DFT results

ordered WSe0.25Te1.75 in P3m1, no. 156, niobium replacing tungsten (NbW) (site 2 of 4), site fraction 1/12; rVV10; substitution energy: -1.08 eV
cinnabar HgTe in P3121, (10-10) surface, 9.6 Å film; PBEsol+D3(BJ); calculated band gap: 0.74 eV [experimental value: bulk HgTe (F-43m): band gap = 0 eV (a semimetal, at an unstated temperature)]
ZnPS3 in C2/m, no. 12, sheet, thickness of 3 layers; PBE+D3(BJ); cleavage energy: 0.33 J/m2
CdI2-type MnI2; rev-vdW-DF2 (remark: not the ground state); volume: 32.9 Å³/atom
ordered NbS0.75Se0.5Te0.75 in Pm, no. 6; PBE+D3(BJ); volume: 21.6 Å³/atom
ordered Ga0.5Al0.5Sb0.75P0.25 in P3m1, no. 156; PET-OMAD-S (machine-learned potential) (remark: doubtful: the cell and its end members may not have kept one structure); energy of mixing from GaAlP2 and GaAlSb2 in the P3m1 structure: 38.81 meV/atom
ordered Ga0.75Al0.25As0.75Sb0.25 (11-20) surface in P3m1, no. 156, 4.1-Å-thick slab; PET-OMAD-S (machine-learned potential); surface energy: 0.52 J/m2
ordered Ge0.4Si0.6 (001) surface in C2/m, no. 12, H-terminated 16.0 Å slab; PBEsol; ionization potential: 4.68 eV